DFT results

With r2SCAN+rVV10, we obtain for C14H14Cu2I2N4 (C2/c) a hydrogen 1s occupation number per atom of 0.6, an occupied H 1s band centre relative to the VBM of -6.74 eV, an iodine 5p occupation number per atom of 5.5 and an occupied I 5p band centre relative to the VBM of -2.40 eV.
Calculations on Ra2PdH6 (Cmce) with r2SCAN with spin–orbit coupling yield a valence-band spin splitting of 0.00 meV, a valence-band linear Rashba/Dresselhaus spin-splitting coefficient of 0.00 eV Å, a conduction band spin-splitting energy of 0.00 meV and a SOC-induced spin-splitting parameter α (conduction band) of 0.00 eV Å.
With DFT-r2SCAN, we obtain for YScTeO6 (P-31c) an yttrium 4d occupation number per atom of 1.0, an occupied Y 4d band centre relative to the VBM of -2.57 eV, a scandium 3d occupation number per atom of 1.1, an occupied Sc 3d band centre relative to the VBM of -2.34 eV, a tellurium 5s occupation number per atom of 0.7 and an occupied Te 5s band centre relative to the VBM of -8.73 eV.
With DFT-r2SCAN, we obtain for Ag9In2Bi (P4/mmm) a bismuth 6s occupation number per atom of 1.9, a mean energy of the filled bismuth 6s states measured from the Fermi level of -11.11 eV, a bismuth 6p occupation number per atom of 3.7 and a mean energy of the filled bismuth 6p states measured from the Fermi level of -3.33 eV.
Calculations on LaCo4Ga6 (P-6m2) with DFT-r2SCAN yield a lanthanum 5d occupation number per atom of 2.3, a mean energy of the filled lanthanum 5d states measured from the Fermi level of -2.61 eV, a lanthanum 4f occupation number per atom of 0.2, a mean energy of the filled lanthanum 4f states measured from the Fermi level of -1.49 eV, a cobalt 3d occupation number per atom of 7.9 and a mean energy of the filled cobalt 3d states measured from the Fermi level of -1.95 eV.
With r2SCAN+rVV10, we obtain for Cs3Zr2I9 (P6_3/mmc) a conduction-band effective mass of 2.10 mₑ.
As measured, LaLuO3 (Pnma) has an optical gap of 5.6 eV (at an unstated temperature, on a single crystal). As measured, LaLuO3 (perovskite, Pnma) has an optical gap of 5.6 eV. Calculations on lanthanum lutetium oxide (R-3) with DFT-HSE06 yield a theoretical minimum direct band gap of 5.82 eV and a bandgap calculated with spin–orbit coupling (SOC) of 5.28 eV.
Calculations on Y2HfO5 (C2/c) with DFT-r2SCAN yield an average Bader volume of Y of 13.0 Å^3, an average Bader volume of Hf of 10.0 Å^3 and an average Bader volume of O of 15.4 Å^3.
With r2SCAN+rVV10, we obtain for Sc4Bi3Te (Cmmm) an elastic tensor component C44 of 27.8 GPa, an elastic tensor component C55 of 66.4 GPa and an elastic tensor component C66 of 27.8 GPa.
With r2SCAN+U, we obtain for CaV2O4 (P1) a μ_0M_s of 0.37 T.
With r2SCAN+rVV10 shifted to the HSE06 gap, we obtain for Rb3PuBr7 (Cm) a long-wavelength limit of the optical refractive index n∞ of 1.82, an electronic contribution to the dielectric constant of 3.30, an optical constant n at 589 nm of 1.96, a Δn (long-wavelength limit) of 0.055, a birefringence at a wavelength of 589 nm of 0.208 and an optical absorption edge at 1 μm⁻¹ (direct transitions only) of 1.78 eV.
With DFT-r2SCAN, we obtain for Zr3CoNiAuAl3 (P-6) a bandgap calculated with spin–orbit coupling (SOC) of 0.00 eV.